Calculated properties

crystal  space group  system  functional  mean atomic volume [A^3/atom]  observed
ordered Mg₀.₃₇₅Hg₀.₆₂₅S  R3m  -  PBEsol  24.4  -
D022 Pd₃Ta  I4/mmm  +1.6% uniaxial strain along [100]  r²SCAN  15.3  unstrained Pd3Ta (I4/mmm): volume 15.01 Å³/atom (diffraction)